{"compound": "La2N6NbRe", "space_group": "R3", "method": "DD-r²SCANH with spin-orbit coupling", "calculated E_gap [eV]": 1.6}
{"compound": "Bi2ClRhS4", "space_group": "C2/m", "method": "HSE06", "calculated E_gap [eV]": 1.4}
{"compound": "Ba2BiInS5", "space_group": "Cmc21", "experimental value": "band gap = 1.55 eV (UV-vis-NIR optical absorption)", "method": "HSE06", "calculated E_gap [eV]": 2.3}
{"compound": "LaN2", "space_group": "I4/mmm", "method": "GGA-PBE", "calculated E_gap [eV]": 0.0}
{"compound": "Cd4Pd2Tb", "space_group": "Fmmm", "method": "r²SCAN", "remark": "4f levels left out", "calculated E_gap [eV]": 0.0}
{"compound": "Zn3H2Cl4", "space_group": "Fdd2", "method": "HSE06", "calculated E_gap [eV]": 6.0}
{"compound": "RbTaO3 (rubidium tantalate)", "space_group": "R-3", "method": "r²SCAN+rVV10", "calculated E_gap [eV]": 4.9}
{"compound": "As3Be2K3Zn", "space_group": "P-62m", "method": "HSE06", "calculated E_gap [eV]": 1.6}
{"compound": "Cl3RbSc", "space_group": "Pnma", "method": "r²SCAN", "calculated E_gap [eV]": 0.0}
{"compound": "Li2SrCl4", "space_group": "I-42m", "method": "HSE06", "calculated E_gap [eV]": 6.3}
{"compound": "HfMoO4(TeO3)", "space_group": "P21/m", "method": "HSE06", "calculated E_gap [eV]": 5.0}
{"compound": "Cl12FeLiW3", "space_group": "P312", "method": "r²SCAN+U+rVV10", "calculated E_gap [eV]": 3.0}